Simulation summary

trigonal NaLiBe2P2 in P-3m1, No. 164 was studied in PET-OMAD-S (machine-learned potential), where its bulk modulus B_0 equals 53 GPa.
orthorhombic scandium niobate in Cmc2_1, No. 36 was studied in DFT-PBEsol, where its volume per atom equals 12.6 Å3/atom.
orthorhombic NbVRh4Sn2 in Cmmm, No. 65 was studied in DFT (LDA) (remark: not the ground state; doubtful: it includes the strain energy of another functional's geometry), where its ΔH_f equals -0.39 eV atom⁻¹.
In experiments on SrO (Fm-3m), the thermal conductivity is 12 W/(m K) (300 K). Within PET-OMat-S (machine-learned potential), rock-salt SrO in Fm-3m is found to have an average lattice thermal conductivity at 300 K of 9.520 W m-1 K-1 and a direction-averaged lattice contribution to the thermal conductivity at 300 K with every element isotopically pure of 9.546 W m-1 K-1.
hexagonal VNb5N6 in P-62m, No. 189 was studied in PET-OMat-S (machine-learned potential) (remark: without LO-TO splitting), where its highest Γ-point phonon frequency equals 654 cm⁻¹.
Within DFT-r2SCAN, Cr3Si-type Nb3Si ((001)-plane biaxial strain: +1%) is found to have a density of electronic states g(E) within roughly 0.2 eV on either side of the Fermi level of 1.273 states/eV per atom, an E(ε) − E(0) of 3.028 meV atom⁻¹ and an average in-plane normal stress (+ tensile, − compressive) of 3.082 GPa.
Within DFT-r2SCAN, monoclinic Sr2Sc2O5 in C2/m, No. 12 is found to have an effective mass of electrons of 0.80 m0.
Within DFT-HSE06, orthorhombic Mg2ZnCu2O5 in Imm2, No. 44 (in the Mg2ZnCd2O5 lattice) is found to have a highest spin magnetic moment among all atomic sites of 0.792 μB.
In experiments on unstrained LaGaO3 (orthorhombic perovskite, Pnma), the band gap is 4.4 eV. orthorhombic perovskite lanthanum gallate (shear strain of +3.6% between the [100] and [010] directions) was studied in DFT-HSE06, where its calculated direct band gap equals 5.506 eV.
Within DFT-r2SCAN, monoclinic TaNbAsP in Pc, No. 7 ((010)-plane biaxial strain: +0.5%) is found to have a lattice parameter a of 4.826 Å, a b lattice parameter of 4.784 Å, a lattice constant c of 6.295 Å, a ρ of 9.391 g/cc, an average distance from each atom to its closest neighbor of 2.565 Å and a shortest P–neighbor distance in the first coordination shell of 2.556 Å.
Within r2SCAN+D3(BJ), trigonal BaPtWO6 in P312, No. 149 is found to have a m_h* (harmonic average over directions) of 1.395 m0.
cubic Zr3MnO in Pm-3m, No. 221 (-3% [110] uniaxial strain, lateral dimensions fixed) was studied in DFT-PBEsol, where its density of electronic states g(E) within roughly 0.2 eV on either side of the Fermi level equals 0.838 states/eV per atom, its spin polarization near E_F equals -16.08 %, its highest spin magnetic moment among all atomic sites equals 3.268 μB, its E(ε) − E(0) equals 10.93 meV atom⁻¹ and its uniaxial stress σ (positive in tension) equals -7.020 GPa.
triclinic Ba4BiAs3O10 in P1, No. 1 (in the Ba4BiSb3O10 lattice) was studied in DFT (LDA), where its calculated direct band gap equals 2.357 eV.
monoclinic ferrous pyrophosphate in C2/m, No. 12 was studied in DFT-r2SCAN, where its highest spin magnetic moment among all atomic sites equals 3.588 μB.
NaInS2 in P3m1 was studied in DFT (LDA), where its calculated direct band gap equals 1.656 eV.
rhombohedral CS14 in R-3m, No. 166 (under 4.5 GPa) was studied in BEEF-vdW (remark: without LO-TO splitting), where its highest Γ-point phonon frequency equals 1521 cm⁻¹.
Within PET-OMAD-S (machine-learned potential), orthorhombic Sc3TaN4 in Cmmm, No. 65 is found to have a ΔH_f of -1.98 eV atom⁻¹.
Within DFT-r2SCAN, tetragonal BaAgZnAs2 in I-4m2, No. 119 is found to have a density of electronic states g(E) within roughly 0.2 eV on either side of the Fermi level of 0.397 states/eV per atom, a directionally averaged bare plasma frequency of 3.567 eV, a basal-plane Drude plasma energy ħω_p of 3.392 eV, an ω_p ∥ c of 3.893 eV, a mean ρ_0 × λ over crystal directions of 21.91 10⁻¹⁶ Ω m² and a basal-plane ρλ of 22.78 10⁻¹⁶ Ω m².
monoclinic HfZr2Ir6Pt3 in C2/m, No. 12 was studied in SevenNet-0 (machine-learned potential), where its Hill-averaged shear modulus G_H equals 55.33 GPa, its VRH Young's modulus equals 154.9 GPa, its maximum phonon frequency at Γ (simulation cell) equals 173.3 cm⁻¹, its alloy formation enthalpy from the P4/mmm parent compounds ZrIr2Pt and HfIr2Pt equals -2.102 meV atom⁻¹, its ν_VRH equals 0.400 and its polycrystalline longitudinal elastic wave velocity v_l equals 4.273 km/s.
Within DFT (LDA), Sr3CaCu2 in P4/mmm is found to have a volume per atom of 30.0 Å3/atom.
Within DFT (LDA), rhombohedral TlVF6 in R-3m, No. 166 (remark: without LO-TO splitting) is found to have a highest Γ-point phonon frequency of 665 cm⁻¹.
orthorhombic ordered Sn0.5Ge0.125Si0.375 in Pmm2, No. 25 was studied in DFT-PBEsol, where its lowest zone-centre optic mode frequency (negative when imaginary) equals 38.62 cm⁻¹.
Within PET-MAD-S 1.6 (machine-learned potential), half-Heusler LiAlSn is found to have a ΔH_f of -0.23 eV atom⁻¹.
monoclinic PdNb2S4Se2 in C2/m, No. 12 (+0.5% [010] uniaxial strain) was studied in r2SCAN+D3(BJ), where its volume per atom equals 20.2 Å3/atom.